crystal	space group	system	expt.	functional	remark	result
MgZnFe2F10	C2	-	-	r2SCAN	not the ground state; doubtful	direction-averaged hole mass mh (harmonic mean) 4.727 mₑ
perovskite CsCdF3	-	-	-	PET-OMat-S (machine-learned potential)	-	average volume per atom 19.0 A^3/atom
ordered In0.5Al0.5N	R3m, no. 160	-	-	PBEsol	without LO-TO splitting	highest-frequency Γ mode without LO–TO splitting 717 1/cm
ordered Zr0.5Ti0.5MoSi4	Pm, no. 6	-	-	PET-OMAD-S (machine-learned potential)	-	B0 147 GPa
TaMoS2Te2	P-6m2	-	-	optB86b-vdW	-	electronic density of states near the Fermi level (within about 0.2 eV) 0.590 states/eV per atom
Hf3Al3C5	P63/mmc	-	-	PBEsol	-	electronic density of states near the Fermi level (within about 0.4 eV) 0.083 states/eV per atom
Ag3Cu3Sn2	Pm	-	-	PET-OMAD-S (machine-learned potential)	-	wavenumber of the lowest-lying optical phonon at the Brillouin zone centre (negative if imaginary) 58.07 1/cm
AlBNP	P3m1, no. 156	-	-	r²SCAN+D3(BJ)-ATM	-	ΔEf -0.89 eV/atom
Fe5Pt	P-3m1, no. 164	-	-	PBE	-	ΔEf 0.08 eV/atom
ordered Hf0.5Zr0.5O2	C2/m, no. 12	+0.5% (010) biaxial strain	-	PBE	-	me* 0.91 mₑ
ordered Cd0.5Mg0.5S0.5Se0.5	P3m1, no. 156	-	-	PBE	-	average volume per atom 26.4 A^3/atom
Nb2O5	Pmmn, no. 59	-2% (010) biaxial strain	-	PET-OMat-S (machine-learned potential)	-	total energy per atom referenced to zero strain 7.634 meV atom⁻¹; mean biaxial stress (tension positive) -4.358 GPa
LuYAl2O6	R32	+1% biaxial strain in the (0001) plane	-	PBE	-	direction-averaged hole mass mh (harmonic mean) 0.885 mₑ; total energy per atom referenced to zero strain 2.844 meV atom⁻¹; mean biaxial stress (tension positive) 4.730 GPa
SbVC2	-	atomically thin sheet, isotropic in-plane strain of +2.4%	-	PBEsol	doubtful	ionisation energy 5.77 eV
InAl2PAs2	I-4m2, no. 119	under 2 GPa	-	r2SCAN	-	me* 0.33 mₑ
beta-Li3VO4	-	+1.5% (001) biaxial strain	unstrained Li3VO4 (Pmn21): optical gap 3.87 eV (single crystal, UV-visible transmission edge)	r²SCANh	-	computed energy gap 5.26 eV